Simulation summary

## orthorhombic W₃Al₂O₁₂
vdW-DF3-opt2 results
ΔH_f: -2.55 eV per atom

## cubic Laves phase Zn₂Hf
HSE06 results
total magnetic moment per atom: 0.41 μB per atom

## rock salt TbN
AM05 results
B_0: 171 GPa
experiment: bulk modulus = 176 GPa (high-pressure X-ray powder diffraction to 43 GPa)

## NaCl
SCAN results
remark: without LO-TO splitting
top zone-centre optical mode: 179 cm⁻¹
experiment: NaCl (Fm-3m): highest zone-centre phonon = 164 cm⁻¹ (film, far-infrared transmission)

## AuEuSb (space group P6₃/mmc)
B3LYP results
V/N: 29.4 Å³ per atom
experiment: volume = 26.70 Å³/atom (diffraction)

## orthorhombic perovskite PbSrO₃
r2SCAN, corrected for spin-orbit coupling results
theoretical band gap E_g: 0.98 eV
experiment: band gap = 1.76 eV (optical)

## hcp Re
r2SCAN+D4 results
V/N: 14.6 Å³ per atom
experiment: volume = 14.71 Å³/atom (diffraction)

## Ni
optB88-vdW results
total magnetic moment per atom: 0.60 μB per atom
experiment: saturation moment per atom = 0.6 μB (bulk)

## AlTi₃C₂ MAX phase
HSE06+D3 results
B_0: 194 GPa
experiment: bulk modulus = 165 GPa (295 K)

## orthorhombic CaCl₂ (space group Pnnm)
r2SCAN+D3 results
unit-cell edge length a: 6.167 Å
b: 6.457 Å
lattice parameter c: 4.130 Å
experiment: a = 6.24, c = 4.2 Å (on the paper's own axes)

## Al₂₀V₂La (space group Fd-3m)
PBE+D3 results
longitudinal acoustic velocity (v_L): 7.34 km/s
shear sound velocity: 4.40 km/s
Debye temperature θ_D: 572 K
experiment: Debye temperature = 525 K (CeCr2Al20-type cubic, ceramic, calorimetric, heat capacity)

## Cu3CdTi4O12 (space group Im-3)
HSE06 results
ΔH_f: -2.22 eV per atom

## B2 CsCl
MS2 results
theoretical smallest direct gap: 5.86 eV
experiment: band gap = 8.2 eV

## SrB4O7 (space group Pmn21)
PBE results
b: 4.469 Å
lattice parameter c: 4.278 Å
experiment: a = 10.706, b = 4.431, c = 4.237 Å (diffraction, on the paper's own axes)

## NaBrO₃ (space group P2₁3)
AM05 results
shear modulus (isotropic average): 15.1 GPa
Young's modulus of a randomly oriented polycrystal: 37.3 GPa
isotropic transverse contraction ratio: 0.234
elastic modulus C11: 45.3 GPa
elastic modulus C12: 12.5 GPa
elastic modulus C13: 12.5 GPa
experiment: shear modulus = 16.68 GPa (cubic, single crystal, 298 K, Hill average of single-crystal constants, adiabatic, ultrasonic pulse), Poisson's ratio = 0.263 (cubic, single crystal, 300 K, Hill average of single-crystal constants, adiabatic, ultrasonic pulse), C11 = 54.5 GPa (cubic, single crystal, 298 K), C12 = 16.76 GPa (single crystal)

## cubic EuF₂
PBEsol results
unit-cell edge length a: 5.761 Å
experiment: a = 5.82 Å (powder)

## PbVO3Cl (space group Pnma)
r2SCAN+D3 results
V/N: 15.7 Å³ per atom

## K2EuGeSe5 (space group P21/c)
rev-vdW-DF2 results
unit-cell edge length a: 11.840 Å
b: 9.926 Å
lattice parameter c: 8.779 Å
angle β between lattice vectors a and c: 89.66 degrees

## monoclinic CuF₂
revPBE results
unit-cell edge length a: 3.672 Å
b: 4.662 Å
lattice parameter c: 5.389 Å
angle β between lattice vectors a and c: 117.84 degrees
experiment: a = 3.294, b = 4.568, c = 5.358 Å (4.2 K, neutron powder diffraction, on the paper's own axes)

## rhombohedral Bi₂Te₃
optB88-vdW results
elastic modulus C33: 29.7 GPa
elastic modulus C44: 19.2 GPa
elastic modulus C66: 23.2 GPa
experiment: C33 = 47.68 GPa (single crystal, 300 K), C44 = 25 GPa (Brillouin scattering near the c axis), C66 = 23.35 GPa (single crystal, 300 K, sound velocity)

## geikielite (TiMgO₃)
PBE+D3 results
remark: the highest polar mode's
ω_TO(Γ): 699 cm⁻¹

## CuP₂ (space group P2₁/c)
optB86b-vdW results
unit-cell edge length a: 5.787 Å
b: 4.813 Å
lattice parameter c: 7.514 Å
angle β between lattice vectors a and c: 112.67 degrees
experiment: a = 5.8, b = 4.806, c = 7.526 Å (X-ray diffraction, on the paper's own axes)

## B2 TlCl
vdW-DF3-opt2 results
ΔH_f: -1.13 eV per atom
experiment: formation enthalpy = -48.62 kcal/mol

## double perovskite NbAlCa₂O₆
PBE results
ΔH_f: -2.99 eV per atom